Calculated properties

Formula  Symmetry  Case  Functional  Remark  Result  experiment
triclinic Mo3WO12  P1, triclinic  -  HISS  -  volume 13.5 Å3/atom  -
monoclinic SnSiP2  Cm, monoclinic  -  HSE06+D3(BJ)  doubtful: it includes the strain energy of another functional's geometry  enthalpy of mixing ΔH_mix from the R3m end members SiP and SnP 31.22 meV per atom  -
W2MoGeC4  P3m1  -  DFT-PBEsol  without LO-TO splitting  highest-frequency Γ mode without LO–TO splitting 734 cm-1  -
tetragonal TaNi4Al5  P4/mmm, tetragonal  -  DFT-HSE06  doubtful: it includes the strain energy of another functional's geometry  heat of formation -0.65 eV/atom  -
monoclinic KNa2TlBrCl3  Pm, monoclinic  under biaxial strain of -3% in the (001) plane  SevenNet-0 (machine-learned potential)  -  softest optical mode frequency at q = 0 (negative if unstable) 44.12 cm-1  -
tetragonal La4Ni2Zn2BC  I4/mmm, tetragonal  -  PBEsol+DMFT  -  highest long-lived on-site d-electron moment in the paramagnetic (PM) phase 0.062 μB; largest instantaneous d-shell magnetic moment 1.080 μB; quasiparticle mass enhancement 1.069  -
BaSr2CaSeS3  Pm  -  AM05  -  direction-averaged hole mass mh (harmonic mean) 0.503 m0; enthalpy of mixing ΔH_mix from the P2/m end members BaSr2CaSe4 and BaSr2CaS4 10.93 meV per atom  -
triclinic KCaI2Br  P1, triclinic  -  DFT-r2SCAN  -  highest zone-center phonon frequency of the computed cell 199.7 cm-1; enthalpy of mixing ΔH_mix from the R-3 end members KCaBr3 and KCaI3 7.328 meV per atom  -
orthorhombic Mo6B3C  Amm2, orthorhombic  -  DFT-HSE06  without LO-TO splitting  highest-frequency Γ mode without LO–TO splitting 604 cm-1  -
cubic YPdAu4  F-43m, cubic  -  DFT-PBEsol  -  heat of formation -0.48 eV/atom  -
BiSbTe3  P21/m  -  DFT-r2SCAN  without LO-TO splitting  highest-frequency Γ mode without LO–TO splitting 163 cm-1  BiSbTe3 (alloy, R-3m): highest zone-centre phonon = 155.5 cm⁻¹ (Raman)
orthorhombic HgGePAs  I212121, orthorhombic  -  M06-SX  -  theoretical band gap 0.37 eV  -
tetragonal Pb2STe  I-42d, tetragonal  -  DFT (LDA)  without LO-TO splitting  highest-frequency Γ mode without LO–TO splitting 202 cm-1  -
tetragonal ScNb2Mn3  P4/mmm, tetragonal  pressurized to 4 GPa  r²SCAN-L  doubtful: the cells may be in different spin or electronic states, so their differences needn't come from the stated change  net magnetization 0.68 μB/atom  -
ZrIr2Cu  P4/mmm  -  DFT-HSE06  -  softest optical mode frequency at q = 0 (negative if unstable) 111.0 cm-1  -
orthorhombic Sr3Ga2SnSi  Imm2, orthorhombic  -  PET-OMAD-S (machine-learned potential)  -  softest optical mode frequency at q = 0 (negative if unstable) 46.40 cm-1  -
AlInAsBi  Pmm2  -  PET-MAD-S 1.6 (machine-learned potential)  -  softest optical mode frequency at q = 0 (negative if unstable) 50.53 cm-1  -
triclinic CuSeO3  P-1, triclinic  pressurized to 8 GPa  r²SCAN+D4  not the ground state  volume 11.0 Å3/atom  CuSeO3 (P21/c) at ambient pressure: volume = 13.36 Å³/atom (diffraction)
anti-K2NiF4-type Ca4Bi2O  -  applied [001]–[110] shear of +6.75%  MACE-MPA-0 (machine-learned potential)  -  elastic strain energy 11.00 meV per atom; shear stress τ 1.787 GPa  -
rhombohedral TiNiSi4  R-3m, rhombohedral  [11-20] axis strained uniaxially by -0.75%  PET-OMat-S (machine-learned potential)  -  softest optical mode frequency at q = 0 (negative if unstable) 158.7 cm-1  -
Hf3Mn2In  Cmmm  -  DFT-r2SCAN  doubtful: a missing or small moment may come from starting with too little spin, or none  density 11.98 g/cm^3; ⟨dNN⟩ 2.717 Å; a-axis lattice constant 4.722 Å; b-axis lattice constant 13.54 Å; c-axis lattice parameter 3.294 Å; ⟨d⟩ from the Mn site to its 12 NNs 2.956 Å  -
orthorhombic TaRuPtPd  Pmmm, orthorhombic  -  DFT-PBEsol  doubtful: differences from other cells or methods may come from unequal k-meshes, smearings or other settings  softest optical mode frequency at q = 0 (negative if unstable) 104.0 cm-1  -
TiP4  C2/m  -  DFT-r2SCAN  -  ⟨d⟩ from the Ti site to its 6 NNs 2.474 Å  -
Cu2AlBSe4  I-4  +3% uniaxial strain along [001]  DFT-PBEsol  -  volume 19.0 Å3/atom  -
tetragonal LiHg2BSe4  I-4, tetragonal  under biaxial strain of +3% in the (001) plane  WC  -  elastic strain energy 7.057 meV per atom; mean in-plane stress (negative in compression) 1.650 GPa  -
trigonal HfSnS2Te2  P3m1, trigonal  -  HSE12s  -  electronic density of states near the Fermi level (within about 0.2 eV) 0.126 states/eV per atom  -
monoclinic LuPd2Au  C2/m, monoclinic  -  r²SCAN+SOC  -  electronic density of states near the Fermi level (within about 0.4 eV) 0.199 states/eV per atom  -
Cs2AgAs  Cmcm  -  PBEsol+D3(BJ)  -  theoretical band gap 0.81 eV  -
Zn2ScNO2  Cmc21  -  DFT-PBEsol  -  Debye temperature from elastic wave velocities 390.9 K  -
rhombohedral TiTeHBr  R3m, rhombohedral  at the lattice parameters of ZrTeHBr  rVV10  without LO-TO splitting  highest-frequency Γ mode without LO–TO splitting 831 cm-1  -
hexagonal CoWN2  P63mc, hexagonal  -  PET-OMat-S (machine-learned potential)  not the ground state; without LO-TO splitting  highest-frequency Γ mode without LO–TO splitting 752 cm-1  -
MgSn4Se5  R-3m  -0.5% biaxial strain in the (0001) plane  DFT-HSE06  -  electronic density of states near the Fermi level (within about 0.2 eV) 0.020 states/eV per atom; elastic strain energy 0.353 meV per atom; mean in-plane stress (negative in compression) -0.422 GPa  -